compound  space group  case  measured  theory  result
WReS4  P-6m2, #187  -  -  rSCAN  net magnetic moment 0.15 μB per atom
SbNbS4  P-6m2, #187  (0001) plane strained biaxially by -1%  -  MS2  density of states within about 0.2 eV of the Fermi level 0.593 states/eV per atom
Gd2Ru2RhAl9  Cmcm  -  -  PBE+U  formation energy -0.68 eV per atom
PbSn2C3  P3m1  -3% uniaxial strain along [0001], other dimensions held  -  GW (G₀W₀@PBE)  theoretical smallest direct gap 0.428 eV
Li4AsH  I41/a, #88  -  -  PBE  mean electron effective mass 0.32 electron masses
ordered Cd0.6Hg0.4S0.4Te0.6  Cm, #8  (001) plane strained biaxially by +3%  -  PBEsol  theoretical band gap 0.00 eV
shandite Co3Sn2S2  -  (0001) plane strained biaxially by -0.5%  unstrained Co3Sn2S2 (rhombohedral shandite-type kagome, R-3m): ordered moment 0.269 μB (for Co, 2 K, neutron powder diffraction)  PBEsol  largest spin moment on one atom 0.344 μB
HfSnSi2O8  I-4m2, #119  -  -  LAK  hole mass (harmonic mean over directions) 2.362 m_e